According to r2SCAN, a neutral vacant S site in trigonal Hf₂TiS₂Se₄ in P3̄m1 (cell size N_atoms = 36) (remark: doubtful: the average over energy may be far from the value at the Fermi level itself, and can even change the other way) has a density of states N(E) averaged over approximately EF ± 0.4 eV of 0.300 states/eV per atom.
According to MS-PBEl, Pb substituting for Ag (11-fold site) in La2Ag3Cu2 in C2/m (1 in 12) has a density of states N(E) averaged over approximately EF ± 0.4 eV of 0.581 states/eV per atom.
According to WC, B substituting for O in La3GaO in Pm-3m (1 in 8) has a density of states N(E) averaged over approximately EF ± 0.4 eV of 0.676 states/eV per atom.
At the HSE12s level, neutral H at an interstitial site in cubic ScPdZn₄ in F4̄3m (cell size N_atoms = 24) shows a density of states N(E) averaged over approximately EF ± 0.4 eV of 0.427 states/eV per atom.
According to GAM, neutral N at an interstitial site in monoclinic PdZn₃ in C2/m (cell size N_atoms = 32) has a density of states N(E) averaged over approximately EF ± 0.4 eV of 0.261 states/eV per atom.
According to HSE06, Fe2Co3Ni3 in P-1 has a density of states N(E) averaged over approximately EF ± 0.4 eV of 0.318 states/eV per atom, a near-EF spin polarization of -34.47 % and a maximum spin magnetic moment on a single atom of 3.052 μB.
According to PBEsol, a neutral vacant Ba site (site 2 of 2) in tetragonal Ba₈Sb₅Te in I4̄ (cell size N_atoms = 28) has a density of states N(E) averaged over approximately EF ± 0.4 eV of 0.795 states/eV per atom.
According to rev-vdW-DF2, a neutral vacant S site (next to 2 Ti and 1 W) in orthorhombic W₂TiMoS₈ in Pmm2 (cell size N_atoms = 24) (remark: doubtful: the average over energy may be far from the value at the Fermi level itself, and can even change the other way) has a density of states N(E) averaged over approximately EF ± 0.4 eV of 0.180 states/eV per atom.
At the HSE06 level, Nb substituting for W (7-fold site) in MoW2O8 in Amm2 (1 in 6) shows a density of states N(E) averaged over approximately EF ± 0.4 eV of 0.118 states/eV per atom.
According to BLYP, Cu on the Co site in rhombohedral CoNi in R3̄m (25% Cu-doped) has a density of states N(E) averaged over approximately EF ± 0.4 eV of 1.214 states/eV per atom, a near-EF spin polarization of -59.21 %, a M_tot per cell of 6.901 μB and a maximum spin magnetic moment on a single atom of 1.610 μB.
At the r2SCAN+SOC level, monoclinic Pt₈GaCu₇ in P2/m (two widely spaced dopants) shows a density of states N(E) averaged over approximately EF ± 0.4 eV of 0.455 states/eV per atom.
At the HSE06 level, a neutral Hf-on-Pd antisite in trigonal Hf₂PdNi₃Al₂ in P3m1 (cell size N_atoms = 32) shows a density of states N(E) averaged over approximately EF ± 0.4 eV of 0.368 states/eV per atom.
At the mBEEF level, monoclinic Ta₃NbC₅ in Cm shows a density of states N(E) averaged over approximately EF ± 0.4 eV of 0.347 states/eV per atom.
Experimentally, Fe2N (Pbcn) has an ordered moment of 0.06 μB (for Fe, average moment per Fe). At the PBEsol level, epsilon-diiron nitride shows a density of states N(E) averaged over approximately EF ± 0.4 eV of 1.026 states/eV per atom, a near-EF spin polarization of -45.78 % and a maximum spin magnetic moment on a single atom of 1.349 μB.
According to r2SCAN, Cu on the Ru site in tetragonal MgRu₂B₂ in P4/mbm (1/12 substitution) has a density of states N(E) averaged over approximately EF ± 0.4 eV of 0.305 states/eV per atom.
According to HSE06, hexagonal YNi₂Ga in P6₃/mmc has a density of states N(E) averaged over approximately EF ± 0.4 eV of 0.444 states/eV per atom.
According to HSE06, Hg substituting for Au (8-fold site) in Y2Au3Zn4Al in C222 (1 in 9) has a density of states N(E) averaged over approximately EF ± 0.4 eV of 0.386 states/eV per atom.
According to PBEsol, A15 Mo₃Al in Pm3̄n has a density of states N(E) averaged over approximately EF ± 0.4 eV of 0.436 states/eV per atom.
At the HSE06 level, monoclinic SrZn₃Ga₉ in C2/m shows a density of states N(E) averaged over approximately EF ± 0.4 eV of 0.306 states/eV per atom.
At the PBEsol level, neutral B at an interstitial site in tetragonal SrNiGa₃ in I4mm (cell size N_atoms = 25) shows a density of states N(E) averaged over approximately EF ± 0.4 eV of 0.432 states/eV per atom.
According to HISS, Ca on the Nb site in CuAu-type NbIr (1/16 substitution) has a density of states N(E) averaged over approximately EF ± 0.4 eV of 0.651 states/eV per atom.
According to r2SCAN+rVV10, Pt on the Rh site (11-fold site) in hexagonal SrRh₆Sb₃As in P6̄m2 (1/18 substitution) has a density of states N(E) averaged over approximately EF ± 0.4 eV of 0.446 states/eV per atom.
At the PBEsol level, monoclinic Nb₃VB₄ in Pc shows a density of states N(E) averaged over approximately EF ± 0.4 eV of 0.303 states/eV per atom and a mixing energy relative to VB and NbB in the I41/amd structure of 44.86 meV atom⁻¹.
According to r2SCAN+D3(BJ), W on the Mo site (site 2 of 2) in hexagonal ZrMo₃S₈ in P6̄m2 (1/9 substitution) has a density of states N(E) averaged over approximately EF ± 0.4 eV of 0.136 states/eV per atom.